BiAgBa (space group No. 194), at 1 GPa
functional: r2SCAN meta-GGA
volume per atom: 32.6 Å³/atom
lab value: BiAgBa (P63/mmc) at ambient pressure: volume = 32.39 Å³/atom (diffraction)

PtCr₃N (space group No. 221), +3.6% biaxial strain in the (111) plane
functional: MACE-MPA-0 (machine-learned potential)
volume per atom: 11.8 Å³/atom

Ba2ZrTiO6 (space group Fm-3m), -0.5% uniaxial strain along [001]
functional: PET-MAD-S 1.6 (machine-learned potential)
volume per atom: 13.7 Å³/atom

BaCa2F6 (space group P-3m1)
functional: DFT (PBEsol)
volume per atom: 15.4 Å³/atom

Hf₂Y₂O₇ pyrochlore, +2% uniaxial strain along [001]
functional: SevenNet-0 (machine-learned potential)
volume per atom: 13.4 Å³/atom

TiMoSi2 (space group P21/m)
functional: DFT (PBEsol)
volume per atom: 14.2 Å³/atom

C (space group No. 166)
functional: rev-vdW-DF2
volume per atom: 9.0 Å³/atom
lab value: C (Fd-3m): volume = 5.67 Å³/atom (323 K, diffraction)

ZrHf₂N₂ (space group No. 166)
functional: PET-OMAD-S (machine-learned potential)
volume per atom: 13.8 Å³/atom

Cd₄MgO₅ (space group No. 8)
functional: DFT (PBEsol)
volume per atom: 15.2 Å³/atom

Ti₂SiGe (space group No. 47)
functional: r2SCAN meta-GGA
volume per atom: 15.3 Å³/atom

spinel Ni₃O₄
functional: DFT (PBEsol)
remark: doubtful
volume per atom: 9.2 Å³/atom

MoRu2Ir2Al4 (space group P3m1)
functional: DFT-LDA
volume per atom: 16.4 Å³/atom